DFT results

| crystal | symmetry | system | experimental value | method | volume [Å³/atom] |
|---|---|---|---|---|---|
| beta-PdCu | - | - | volume 13.34 Å³/atom (diffraction) | EAM (force field) | 13.7 |
| Si₂GeO₆ | C222, #21 | -1.6% (001) biaxial strain | - | SevenNet-0 (machine-learned potential) | 14.7 |